First-principles data

Rh₃V₂ in Immm, #71 by DFT-PBEsol -> cell volume per atom 13 Å3/atom
AgInS2 in Pna21 by DFT-HSE06 -> cell volume per atom 25 Å3/atom [experiment: volume = 24.22 Å³/atom (diffraction)]
ordered MgS₀.₈Se₀.₂ in I4/mmm, #139 by DFT (LDA) -> cell volume per atom 17 Å3/atom
Ag₂Se₄ZnZr in Fmm2, #42 by SG4 -> cell volume per atom 25 Å3/atom
GePt₂Y in P6₃/mmc, #194 by DFT-r2SCAN -> cell volume per atom 19 Å3/atom
ordered Ga₀.₇₅Al₀.₂₅As₀.₅Sb₀.₅ in Cm, #8 by DFT-r2SCAN -> cell volume per atom 26 Å3/atom
Al₄AuCuSc₆ in I4/mmm, #139 by r²SCAN+SOC -> cell volume per atom 19 Å3/atom
Al₄CdGa₂La in P4/mmm, #123 by BEEF-vdW -> cell volume per atom 21 Å3/atom
ordered Mg₀.₇₅Zn₀.₂₅O in P4/nmm, #129 by SevenNet-l3i5 (machine-learned potential) -> cell volume per atom 10 Å3/atom
ordered Cu₂GeSe₂.₅S₀.₅ in P1, #1 by HSE12s -> cell volume per atom 21 Å3/atom
Ni₅O₈ in C2/m, #12 by r²SCAN+rVV10 (remark: not the ground state) -> cell volume per atom 9 Å3/atom
aluminium chloride in R3̄, #148 by rVV10 -> cell volume per atom 22 Å3/atom [experiment: AlCl3 (C2/m): volume = 22.09 Å³/atom (diffraction)]